crystal, symmetry, case, method, remark, total magnetic moment per atom [μB per atom], measured
CuGeO₃, No. 12, "nanosheet, 2 ML", LDA, "not the ground state; doubtful: the run may have ended in a false, metastable or unconverged electronic or spin state", 0.00, -
FeCu₄SeS₃, No. 8, -, HSE06, -, 0.44, -
Fe3CoNi, -, "(11-20) film, about 7 Å thick, with Al for the outermost Fe", r²SCAN, -, 1.51, -
double perovskite Ca₂CoTeO₆, -, -, HSE06, -, 0.30, -
MnPt₃, No. 194, -, PBEsol, -, 1.06, "MnPt3 (Pm-3m): net moment 1.01 μB/atom (give or take 0.08, on a bulk sample)"
Cs₂IrCl₄Br₂, No. 139, -, r²SCAN, -, 0.11, -
MoW₃Co₂Ni₈Cu₂, No. 139, -, PBEsol, -, 0.02, -
PrCd₂, -, "(101̄0) surface slab, ca. 9 Å thick, outermost cadmium exchanged for lead", MGGAC, -, 0.91, -
Co₂In₃AgCu₄, No. 38, -, HSE06, -, 0.37, -
CaCu₃Si₂Ge₂O₁₂, No. 12, -, r2SCAN+rVV10, -, 0.15, -
MnAsSe, P21/c, -, HISS, -, 0.66, -
Mg2Cr2O7, -, "(110) film, about 15 Å thick (on the ordered crystal's own axes)", PBEsol, -, 0.18, -
HfZrVSe6, R3, -, rev-vdW-DF2, -, 0.13, -
Cs2OsCl6, Fm-3m, "(111) surface, 11.7 Å film", PBEsol+SOC, -, 0.17, -
(101̄0)-oriented NbFe₃Ga₂ surface, No. 164, film thickness 7.1 Å, HSE06, -, 1.09, -
(100)-oriented Mg₂MnSe₃ surface, No. 44, film thickness 4.2 Å, optPBE-vdW, not the ground state, 0.83, -
(0001)-oriented MnFe₂Ni₂ surface, No. 166, film thickness 8.0 Å, HSE06, -, 2.41, -
MoMnAs, F-43m, "(110) surface, 5.9 Å film", r²SCAN, doubtful, 0.45, -
Na₃Li₃Zn₂NiO₆, No. 157, -, HSE06, -, 0.13, -
Fe2Ir, C2/m, -, LDA, -, 1.80, -
(101̄0)-oriented TaFeGe surface, No. 189, film thickness 10.7 Å, r²SCAN, -, 0.75, -
(112̄0)-oriented Mn₂ZnC surface, No. 160, film thickness 8.4 Å, r²SCAN, -, 1.39, -
EuHCl, No. 129, -, r²SCAN, -, 2.33, -
(001)-oriented cotunnite-type MnF₂ surface, No. 62, film thickness 6.9 Å, vdW-DF2, not the ground state, 1.67, -
(100)-oriented FeCo₅Ni₂ surface, No. 139, film thickness 6.9 Å, PBEsol, -, 1.57, -
AcCuF6, R-3m, "(11-20) surface, 7.1 Å film", PBEsol, -, 0.25, -
NbMoS3Se, Cm, "sheet, 2 layers", LDA, -, 0.00, -
Ag₂RuBr₆, No. 148, "nanosheet, 2 ML", HSE06+D3(BJ), -, 0.22, -
(100)-oriented YFeB surface, No. 129, film thickness 7.0 Å, PBEsol, -, 0.11, -
FeIr2Rh, I-4m2, "(100) surface, 5.6 Å film", optB88-vdW, -, 0.85, -
IrCo4, I4/m, -, TASK, -, 1.76, -
(112̄0)-oriented KLiMnCl₆ surface, No. 149, film thickness 9.3 Å, PBEsol, -, 0.33, -